BiSc3Se2 in C2/c by DFT-r2SCAN → volume per atom 22.6 Å³/atom
tetragonal MgIn2Bi in P4/mmm by r2SCAN+rVV10 → density ρ 7.34 g/cc, E_compound − E_competing phases 92 meV/atom, energy of cohesion 2.46 eV/atom, DOS at the Fermi level 0.36 per eV per atom
tetragonal BaV4O9 in P4/n by r2SCAN+U → volume per atom 14.7 Å³/atom; vs measured: BaV4O9 (P2/c): volume 11.66 Å³/atom (100 K, diffraction)
monoclinic Sr2ScTaO6 in P21/c by DFT-r2SCAN → largest principal value of the r2SCAN BTE lattice thermal conductivity tensor at 300 K 3.53 W/m·K